DFT results

According to PBEsol+D3(BJ), Cd2Hg3Se5 (R3m) has an average volume per atom of 28.0 Å3/atom. According to hybrid DFT (HSE06), Nb5Fe (P4/mmm) (+0.8% biaxial strain in the (001) plane) has an average volume per atom of 17.2 Å3/atom. At the PET-OMat-S (machine-learned potential) level, BaAu<sub>2</sub> (No. 191) shows an average volume per atom of 29.4 Å3/atom. Experimentally, it has a volume of 27.44 Å³/atom (diffraction). At the DFT (PBEsol) level, HfPtPd<sub>2</sub> (No. 123) shows an average volume per atom of 15.6 Å3/atom.